{"compound": "triclinic tungstia", "space_group": "#1", "expt.": "WO3 (P21/c): volume 13.24 Å³/atom (diffraction)", "method": "DFT-PBE", "cell volume per atom [Å³ per atom]": 16.3}
{"compound": "Heusler MnFe₂Si", "system": "+1% axial strain in the [111] direction", "method": "PET-OMat-S (machine-learned potential)", "energy difference ΔE with respect to the unstrained lattice [meV/atom]": 1.285, "uniaxial tensile stress (negative in compression) [GPa]": 3.865}
{"compound": "orthorhombic TaW₂MoS₈", "space_group": "#25", "method": "DFT-PBE", "DOS within ~0.4 eV of E_F [states/eV per atom]": 0.210}
{"compound": "cubic manganomanganic oxide", "space_group": "#227", "system": "under an applied pressure of 8 GPa", "expt.": "Mn3O4 (hausmannite, I41/amd) at ambient pressure: ordered moment 3.64 μB (for Mn, 4.7 K, octahedral B site)", "method": "DFT-PBEsol", "remark": "doubtful", "DOS within ~0.4 eV of E_F [states/eV per atom]": 0.640, "degree of spin polarisation around E_F [%]": 45.86, "largest atomic spin magnetic moment [μB]": 3.979}
{"compound": "HfSSe", "space_group": "R3m", "system": "+1% uniaxial strain along [1-100]", "method": "PBE+D3(BJ)", "CBM effective mass [m₀]": 0.27}
{"compound": "Hg4SeTe3", "space_group": "P-4m2", "method": "DFT-r2SCAN", "incompressibility [GPa]": 42}
{"compound": "trigonal Mo₂Se₃Te", "space_group": "#156", "system": "-0.75% axial strain in the [0001] direction", "method": "PBE+D3(BJ)", "cell volume per atom [Å³ per atom]": 20.6}
{"compound": "tetragonal Pb₂SeTe", "space_group": "#99", "system": "+0.5% axial strain in the [001] direction", "method": "DFT (LDA)", "remark": "without LO-TO splitting", "highest Γ-point phonon frequency [cm⁻¹]": 112}